First-principles data

[r2SCAN] La2PtAuZn4 in Amm2, Cu substituting for Pt, 1 in 4: lattice constant a = 7.038 Å, lattice constant b = 4.546 Å, lattice constant c = 10.04 Å, mean distance from the doped site to its 9 nearest neighbours = 2.799 Å, change in volume per atom = -0.390 %
[r2SCAN] Ti5Ru4Rh in P4/mmm: lattice constant a = 3.075 Å, lattice constant c = 15.29 Å, density = 8.572 g/cm³, mean distance to the nearest neighbour = 2.648 Å, shortest distance between two atoms = 2.635 Å
[r2SCAN] In4AsSb3 in P-1, P_As, 1 out of 4: lattice constant a = 4.183 Å, lattice constant b = 7.310 Å, lattice constant c = 7.417 Å, mean distance from the doped site to its 6 nearest neighbours = 2.785 Å, change in volume per atom = -0.461 %
[HSE06] MgCu2SiSe4 in Pmn21, Sb_Si, 1 out of 4: lattice constant a = 8.052 Å, lattice constant b = 6.910 Å, lattice constant c = 6.604 Å, mean distance from the doped site to its 4 nearest neighbours = 2.629 Å, change in volume per atom = 2.977 %
[r2SCAN] pašavaite (Pd3Pb2Te2): lattice constant a = 6.010 Å, lattice constant b = 8.660 Å, lattice constant c = 6.584 Å [measured: a = 5.938, b = 8.599, c = 6.317 Å (diffraction, on the paper's own axes)]
[r2SCAN] Zr3Nb2Sn3 in P63/mcm, Cd_Sn, 1 out of 12: lattice constant a = 8.367 Å, lattice constant c = 5.623 Å, mean distance from the doped site to its 11 nearest neighbours = 3.014 Å, change in volume per atom = -0.114 %
[r2SCAN] Au5Ag2Cu in I4/mmm: lattice constant a = 4.045 Å, lattice constant c = 16.37 Å, density = 15.68 g/cm³, mean distance to the nearest neighbour = 2.839 Å, shortest distance between two atoms = 2.832 Å
[r2SCAN] Y2ScZn in P4mm: lattice constant a = 3.467 Å, lattice constant c = 8.649 Å
[PBEsol] infinite-layer LaNiO2: lattice constant a = 3.883 Å, lattice constant c = 3.355 Å [measured: a = 3.958, c = 3.363 Å (infinite-layer tetragonal, 300 K, powder XRD)]
[PBEsol] Sc7Rh2Se2, (010) surface slab, roughly 14 angstroms thick, using the ordered phase's crystallographic axes: lattice constant a = 3.609 Å, lattice constant b = 8.507 Å, mean distance to the nearest neighbour = 2.621 Å, height between the outermost atoms = 12.33 Å
[r²SCAN+rVV10] SnSb2Te4 in R-3m, Pb substituting for Sn, 1 in 4: lattice constant a = 4.340 Å, lattice constant c = 42.16 Å, mean distance from the doped site to its 6 nearest neighbours = 3.184 Å, change in volume per atom = 0.514 %
[r2SCAN] Sr2CuO3 in Immm, Zr_Cu, 1 out of 5: lattice constant a = 3.511 Å, lattice constant b = 3.975 Å, lattice constant c = 12.85 Å, mean distance from the doped site to its 4 nearest neighbours = 2.033 Å, change in volume per atom = 3.309 %